Simulation summary

| compound | space group | system | functional | theoretical E_g [eV] | expt. |
|---|---|---|---|---|---|
| Cs2BaSnI6 | P4/m | - | r²SCAN | 1.75 | - |
| MgGeN2 | P3m1 | - | HSEsol | 1.23 | MgGeN2 (Pna21): band gap = 4.28 eV (film, optical transmittance) |
| GeSi5 | P3m1 | pressure: 1 GPa | HSE06@PBE | 1.11 | - |
| β-Sn3N4 | P63/m | - | PBE | 0.00 | Sn3N4 (Fd-3m): band gap = 1.6 eV (powder, soft X-ray absorption and emission spectroscopy) |
| zinc blende AlP | - | -1.2% (110) biaxial strain | GW (G0W0 from PBE) | 2.25 | unstrained AlP (F-43m): band gap = 2.45 eV (300 K, indirect absorption edge) |
| TiIrSi4 | R-3m | at the lattice parameters of TiNiSi4 | PBEsol | 0.00 | - |
| In3Cu5O4 | Cm | pressure: 7.5 GPa | r²SCAN | 0.00 | - |
| GaBP2 | R3m | - | r²SCAN | 0.72 | - |